First-principles data

- alpha-vanadia (space group Pmmn), on the r2SCAN+rVV10 structure: an optimally tuned hybrid calculated E_g (direct) 3.81 eV; vs expt.: smallest direct gap = 2.3 eV (powder, diffuse reflectance)